First-principles data

MoPtCo [P21/m]; LDA (remark: doubtful: it includes the strain energy of another functional's geometry); formation energy: -0.23 eV per atom
CO₂ [No. 136]; PET-OMAD-S+D3(BJ) (machine-learned potential); volume: 14.8 Å³ per atom; vs measured: CO2 (Pa-3): volume = 14.82 Å³/atom (150 K, diffraction)
Cr7Sn [I4/mmm]; r²SCAN (remark: doubtful); transverse speed of sound in a polycrystal: 3.368 km/s; elastic Debye temperature: 450.7 K
VTa₂TiS₈ [No. 10]; rVV10; density of states within about 0.4 eV of the Fermi level: 0.519 states/eV per atom; spin polarisation near the Fermi level: 25.54 %; largest spin moment on one atom: 1.305 μB
Ti₆CSe₂ [No. 12]; r²SCAN; formation energy: -0.88 eV per atom
Cu₅Hg [No. 123]; PBEsol; formation energy: 0.07 eV per atom
OsKOBr₄ [No. 12], uniaxial strain ε = -1.6% along [001]; r²SCAN+D3(BJ); volume: 25.0 Å³ per atom
VTe₂ [No. 160], under an applied pressure of 0.5 GPa; HSE06+D3(BJ); theoretical band gap: 0.00 eV
VBaAs₂O₈ [No. 12]; r²SCAN; magnetic moment: 0.08 μB per atom
WBi₂O₆ [No. 41], (100) plane strained biaxially by -2%; HSE06; lattice constant a: 5.541 Å; lattice constant b: 16.36 Å; lattice constant c: 5.433 Å; density: 9.413 g/cm³; mean distance to the nearest neighbour: 1.969 Å; shortest distance from O to its first shell of neighbours: 1.784 Å; vs measured: WBi2O6 (Aea2): a = 5.461 Å (nanostructure, powder XRD, on the paper's own axes); unstrained WBi2O6 (Pca21): density = 9.5 g/cm³
Ag₂FeLa₄ [No. 12], under an applied pressure of 6 GPa; HSEsol+SOC; theoretical band gap: 0.00 eV
SnAu₄Sb [No. 99]; LDA; volume: 19.8 Å³ per atom
EuCa6 [R-3]; PBEsol (remark: doubtful: the average over energy may be far from the value at the Fermi level itself, and can even change the other way); density of states within about 0.2 eV of the Fermi level: 1.387 states/eV per atom
In₃P₂Sb [No. 139]; HSE06; density of states within about 0.2 eV of the Fermi level: 0.397 states/eV per atom
GaMn₆ZrGe₅ [No. 187]; vdW-DF-cx; density of states within about 0.4 eV of the Fermi level: 0.646 states/eV per atom; spin polarisation near the Fermi level: 24.75 %; largest spin moment on one atom: 1.973 μB
AlCu₄Ni₂ [No. 160], (0001) plane strained biaxially by -2.4%; PBEsol (remark: doubtful); spin polarisation near the Fermi level: -18.34 %
1T-TaTe₂ [No. 164]; r²SCAN+rVV10; volume: 27.5 Å³ per atom; vs measured: TaTe2 (C2/m): volume = 26.32 Å³/atom (diffraction)
Pt₇Ir₂ [No. 162]; r²SCAN+SOC; theoretical band gap: 0.00 eV
C₅H₈Te₃ [No. 15], under an applied pressure of 6 GPa; HSE06+D3; theoretical smallest direct gap: 0.641 eV; hole mass (harmonic mean over directions): 0.339 m_e
C₃H₅Br₅NNb [No. 33]; HSE06+D3(BJ); lowest optical phonon at the zone centre (negative if imaginary): 13.71 cm⁻¹
Al₄Pt₂Mo₂Nb [No. 21], under an applied pressure of 4 GPa; PET-OMAD-S (machine-learned potential); volume: 15.0 Å³ per atom
PbCsBr₃ [No. 127], uniaxial strain ε = -2% along [001]; PET-MAD-S 1.6 (machine-learned potential); volume: 40.3 Å³ per atom; vs measured: unstrained PbCsBr3 (Pnma): volume = 39.66 Å³/atom (293 K, diffraction)
GaFePdHf [No. 216]; r²SCAN (remark: not the ground state); volume: 15.2 Å³ per atom
Pt₃V₂S₄Se₆ [No. 156]; r²SCAN-L; density of states within about 0.4 eV of the Fermi level: 0.478 states/eV per atom; spin polarisation near the Fermi level: 68.57 %; largest spin moment on one atom: 1.434 μB